C14H4N4F6 (P-1): calculated and measured properties

Volume
- calculated, HSE06+D3(BJ): 11.2 Å³/atom
- calculated, r²SCAN+D3(BJ)-ATM+SOC: 10.87 Å³/atom
- calculated, PET-MAD-S 1.6+D3(BJ) (machine-learned potential): 10.91 Å³/atom
- calculated, optPBE-vdW: 10.92 Å³/atom
- calculated, rVV10: 10.7 Å³/atom
- calculated, r²SCAN+rVV10: 10.51 Å³/atom
- calculated, PBEsol+D3: 10.35 Å³/atom
- calculated, r²SCAN+D3(BJ): 10.76 Å³/atom
- expt.: 11.05 Å³/atom (100 K, diffraction)